DFT results

crystal  symmetry  theory  cell volume per atom [A^3/atom]  experiment
Y3AgSn3  #12  r2SCAN meta-GGA  25.9  -
Y3AgAu  #63  r2SCAN meta-GGA  25.4  -
Mg5Ag2Ga12  #12  r2SCAN meta-GGA  18.4  -
Ca3Ag7Ga2  R-3m  r2SCAN meta-GGA  20.9  -
Li2AgBrCl2  #36  r2SCAN meta-GGA  23.5  -
RhCu3Ga3  #176  r2SCAN meta-GGA  13.1  -
RbLiMo3O10  #62  r2SCAN meta-GGA  14.9  volume 14.59 Å³/atom (296 K, diffraction)
Rb2BrClF8  #71  r2SCAN meta-GGA  17.1  -
CsPu2Cl6  C2/m  r2SCAN+U  39.1  -
CsCmS2  #166  r2SCAN+rVV10  29.9  -
Nb2Co7  #69  r2SCAN meta-GGA  12.2  -
TiCl3  P-1  r2SCAN+U+rVV10  24.1  TiCl3 (R-3): volume 24.04 Å³/atom (diffraction)
Zr2Ti2BiAs  #107  r2SCAN meta-GGA  19.7  -
Na3MgRu2O6  #2  r2SCAN meta-GGA  10.4  -
Co5RhIr4  #2  r2SCAN meta-GGA  12.6  -
La4AuPS2  P2/m  r2SCAN+rVV10  26.9  -